First-principles data

crystal, symmetry, system, theory, result, expt.
NbWMoSe6, P3m1, -, PBEsol+DMFT, largest lasting moment of a d shell in the paramagnet 0.224 μB; largest instantaneous moment of a d shell 1.763 μB; mass enhancement of the quasiparticles 1.141, -
ZrNi2Al5, I4/mmm, -, SG4, density of states within about 0.2 eV of the Fermi level 0.309 states/eV per atom, -
ordered Fe2Ga0.5Al2.5, P4/mmm, "spin-polarized, FM", TASK, net moment 0.67 μB/atom, -
YCuS2, Pnma, -, HSE06, density 4.294 g/cm³; mean distance to the nearest neighbour 2.407 Å; lattice constant a 13.47 Å; lattice constant b 3.968 Å; lattice constant c 6.266 Å; shortest distance from Cu to another atom 2.305 Å, "a = 13.453, b = 3.981, c = 6.291 Å (diffraction, on the paper's own axes)"